Calculated properties

Q: What does r²SCAN give for RbC2N2I3 [Pmmn]?
A: The calculated width of the largest electronic gap close to EF is 3.332 eV and the calculated energy gap between occupied and unoccupied states is 3.332 eV.

Q: What does HSE give for a substitutional Eu impurity at the La site in rhombohedral LaGaO3 [R-3c] (12.5% Eu)?
A: The calculated width of the largest electronic gap close to EF is 3.505 eV, the calculated energy gap between occupied and unoccupied states is 2.068 eV, the net μ_spin per cell is 6 μ_B and the maximum local spin moment is 5.920 μ_B.
In the lab, undoped LaGaO3 (Pnma) shows a band gap of 4.4 eV.

Task: estimate the DD-RSH-CAM result for double perovskite Sr2AlNbO6.
Answer: calculated width of the largest electronic gap close to EF 5.856 eV and calculated energy gap between occupied and unoccupied states 5.856 eV

Task: estimate the DSH result for the neutral K vacancy (site 2 of 2) in cobalt yellow (K3CoN6O12) (44-atom cell) (remark: doubtful: the run may have ended in a false, metastable or unconverged electronic or spin state).
Answer: calculated width of the largest electronic gap close to EF 5.382 eV, calculated energy gap between occupied and unoccupied states 0.000 eV and maximum local spin moment 0.122 μ_B